CaPtCu intermetallic (space group Imma), (101) slab by r2SCAN+rVV10 => workfunction 2.99 eV
chalcopyrite BeSiAs2 (space group I-42d) by G₀W₀@r2SCAN => calculated Eg (G0W0) 1.91 eV
Co4Ni3 intermetallic (space group P6_3/m), double counting: fixed, kelvin: 600 by r2SCAN+DMFT at 600 K with a fixed double counting => relative DMFT spectral weight of the magnetic ions at the poorer gap edge (taken as 0 for no gap or a gap set by a wide band) 0.00 %
Cs2AgScBr6 (space group Fm-3m) by r²SCAN => mh* along the heaviest direction 0.88 m_0, energy separation to the next band at the valence band maximum 0.00 eV, smallest separation ΔE_min to the next band for near-edge hole states 0.00 eV, energy separation between the VBM and the opposite-spin valence band edge 0.00 eV
sodium manganese selenide (Na2MnSe2) (space group Ibam) by r²SCAN => volume 24.0 Å3/atom
Y4CuTe (space group Pnma) by HSE06 => calculated band gap 0.00 eV
SrPb3S4 (space group Pm-3m) by r2SCAN+rVV10 => bulk modulus B 59 GPa
potassium indium arsenide (K3InAs2) (space group Ibam), (141) slab by r2SCAN+rVV10 (remark: perhaps lowered by a distortion) => surface energy per unit area 0.37 J/m^2
zinc hafnium oxide (Zn2HfO4) (space group C2/m), Fe interstitial by the study of a defect (r2SCAN, against HSE06's band edges) => defect formation energy at mid-gap under the most favorable growth conditions 0.91 eV, interstitial formation energy at mid-gap (elemental reference) 0.91 eV
NaSi2N3 (space group Cmc2_1) by r²SCAN => volume 10.5 Å3/atom [lab value: volume = 10.59 Å³/atom (293 K, diffraction)]
copper scandium oxide (Cu2ScO4) (space group C2/c), (110) slab by r²SCAN (remark: may be polar) => surface energy per unit area 1.45 J/m^2
Cu17Sn2 (space group R-3m), (10-11) surface by r²SCAN => surface energy per unit area 1.18 J/m^2
Nb3Be3B (space group Fd-3m) by r²SCAN => bulk modulus B 165 GPa
tantalum tetratelluride (space group P4/mcc), (110) slab by PBEsol => surface energy per unit area 0.26 J/m^2
PrZnAsO (space group P4/nmm) by r2SCAN+rVV10 => volume 18.4 Å3/atom
molybdenum nickel boride (Mo3NiB3) (space group Cmcm), (001) slab, spin-restricted by r²SCAN => workfunction 4.66 eV